First-principles data

crystal & space group & system & method & remark & result & measured \\
\hline
FeNa₂O₄V & C2/m & - & PBE & - & net magnetic moment μ 0.62 μ_B/atom & - \\
ordered Mo₅Ge₁.₅Si₁.₅ & Fmm2 & - & MACE-MPA-0 (machine-learned potential) & - & E_f -0.28 eV per atom & - \\
N₄NbZr₃ & P4/mmm & - & optB88-vdW & - & electronic DOS in a window of about ±0.4 eV centered on the Fermi energy 0.384 states/eV per atom & - \\
cubic perovskite CdCl₃Tl & - & - & PET-OMAD-S (machine-learned potential) & - & lowest optical-branch frequency at the BZ center (negative for an imaginary mode) -41.35 cm⁻¹ & - \\
K2TaCl6 & Fm-3m & at 2 GPa & PBEsol & - & atomic volume 23.8 Å^3/atom & K2TaCl6 (Fm-3m) at ambient pressure: volume = 27.72 Å³/atom (293 K, diffraction) \\
HfTiO4 & I-4m2 & -2% biaxial strain in the (100) plane & r2SCAN+rVV10 & - & calculated lowest direct bandgap 2.864 eV & - \\
CMoNNb & R3m & - & LDA & - & calculated bandgap energy 0.00 eV & - \\
Au₂Pd & Cmcm & - & revTPSS & - & electronic DOS in a window of about ±0.2 eV centered on the Fermi energy 0.318 states/eV per atom & - \\
Al₂LaO₆Y & Imm2 & - & PBEsol & - & theoretical density 5.952 g/cm³; mean nearest-neighbour distance 1.983 Å; unit cell dimension a 5.296 Å; lattice parameter b 7.480 Å; lattice constant c 5.321 Å; average distance from the Y site to its 5 nearest neighbors 2.326 Å & - \\
AsFeO₆ReSr & R3 & - & PBE & - & theoretical density 6.235 g/cm³; mean nearest-neighbour distance 1.966 Å; unit cell dimension a 5.686 Å; lattice constant c 14.28 Å; average distance from the Re site to its 3 nearest neighbors 1.892 Å & - \\
Ge₂SbTe₅V & P3m1 & -2.25% biaxial strain in the (0001) plane & LDA & - & net magnetic moment μ 0.23 μ_B/atom & - \\
α-GaN & - & +2% biaxial strain in the (0001) plane & PBE & - & hole effective mass m_h* harmonically averaged over directions 0.336 m_0; strain energy per atom 11.23 meV/atom; average in-plane stress (tensile positive) 7.381 GPa & unstrained GaN (hexagonal, P63mc): hole mass = 0.8 m_e (300 K) \\
SbGaSe2Te & C2/m & +1% biaxial strain in the (100) plane & r2SCAN+D3(BJ) & doubtful & strain energy per atom 1.253 meV/atom & - \\
AlGa₂N₃ & Cm & - & PBE & doubtful: it includes the strain energy of another functional's geometry & E_f -0.76 eV per atom & - \\
AlGaInP₃ & Cm & - & PBE & - & E_f -0.40 eV per atom & - \\
SiGe3 & P3m1 & +1.5% biaxial strain in the (0001) plane & PBE & - & atomic volume 23.5 Å^3/atom & - \\